DFT results

According to DFT (PBE), monoclinic MgCdTe2 (Cm) has a lowest zone-center optical phonon frequency (negative if imaginary) of 29.29 cm^-1 and an average high-frequency dielectric constant of 6.773.

According to HSE06@PBE, BaSnHf2O6 (P4/mmm) has a theoretical band gap of 3.9 eV.

According to SCAN, ZrWN2 (P-6) (-1% biaxial strain in the (0001) plane) has a theoretical band gap of 0.0 eV.

At the GLLB-SC level, orthorhombic Ge3SnO8 (Immm) shows a m_e* of 0.26 m_e.

According to HSE06@PBE, orthorhombic In4P3As (Amm2) (-2% uniaxial strain along [001]) has a theoretical E_g (direct) of 0.992 eV.

According to DFT (PBE), α-Al2O3 (R-3c) has an atomic volume of 9 Å3/atom. Experimentally, it has a volume of 8.47 Å³/atom (diffraction).

At the DFT (PBEsol) level, Li2FeNi3O8 (R-3m) (-1.5% uniaxial strain along [0001]) (remark: doubtful) shows a lattice parameter along the a axis of 5.688 angstrom, a unit-cell parameter c of 13.57 angstrom, a volumetric mass density of 4.897 g/cm³, a mean NN distance of 1.887 angstrom, a minimum distance from Li to its nearest neighbors of 1.909 angstrom and a distance from lithium to the furthest atom in its first coordination sphere of 1.929 angstrom.

According to GLLB-SC, cubic CsPbBr3 (Pm-3m) (+1.6% uniaxial strain along [111]) has a reciprocal of the direction-averaged inverse hole effective mass of 0.203 m_e. When unstrained CsPbBr3 (Pnma) is measured, the hole mass is 0.26 m_e (angle-resolved photoelectron spectroscopy).

According to HSE06+D3(BJ), monoclinic InTe (C2/m) (remark: doubtful: the step to a band edge, which was taken from another method's bands, may not hold here) has a theoretical band gap of 0.5 eV. In the lab, InTe (tetragonal TlSe-type, I4/mcm) shows a band gap of 0.4 eV (77 K, scanning tunnelling spectroscopy).

At the PBE+D3(BJ) level, GaSb (Fm-3m) shows a theoretical band gap of 0.0 eV. Experimentally, GaSb (zinc blende, F-43m) has a band gap of 0.73 eV (300 K, direct).

At the SevenNet-0 (machine-learned potential) level, cubic TaNbW4 (F-43m) (remark: without LO-TO splitting) shows a top zone-centre optical mode of 223 cm^-1.

At the SCAN level, W3ReO12 (Cm) (at 5 GPa) shows a DOS within ~0.4 eV of E_F of 0.114 states/eV per atom.

At the WC level, a sheet of MgSc2Se4 shows an E_vac − E_VBM of 5.6 eV.

According to DFT (PBE), tetragonal BaSrGe2O6 (P4/mmm) has an atomic volume of 12 Å3/atom.

According to DFT (PBEsol), Ba2TiMoO6 (Fm-3m) (on the lattice of Pb2TiMoO6) has a DOS within ~0.2 eV of E_F of 0.327 states/eV per atom.

At the PBE+D3 level, tetragonal In2AsSb (P-4m2) shows a lowest zone-center optical phonon frequency (negative if imaginary) of 32.43 cm^-1.

At the PET-OMat-S (machine-learned potential) level, Na2Re2AsP (P4mm) shows a stiffness matrix element C44 of 27.29 GPa.

At the HSE06@PBE level, α-AlAsO4 (on the lattice of AlPO4) shows a theoretical E_g (direct) of 5.998 eV.

According to rVV10, hexagonal W3MoSe8 (P-6m2) has a B_0 of 51 GPa.

According to PET-OMat-S (machine-learned potential), Ga4N3P (P3m1) (-4.5% biaxial strain in the (10-10) plane, other dimensions held) has an E_strain of 60.19 meV/atom and a mean biaxial stress (tension positive) of -17.24 GPa.

At the EAM (force field) level, Fe2Pt3Ni3 (P4mm) shows a lowest zone-center optical phonon frequency (negative if imaginary) of 93.33 cm^-1.

According to DFT (PBE), orthorhombic InGa2N3 (Imm2) has a m_e* of 0.07 m_e.

According to r2SCAN meta-GGA, tetragonal W5Co3Pt2 (P4/mmm) has a DOS within ~0.2 eV of E_F of 0.597 states/eV per atom.

According to DFT (PBE), monoclinic InGaP2 (Cm) (+0.75% uniaxial strain along [100]) has a distance from phosphorus to the furthest atom in its first coordination sphere of 2.571 angstrom and an average strain perpendicular to the loading direction of -0.179 %.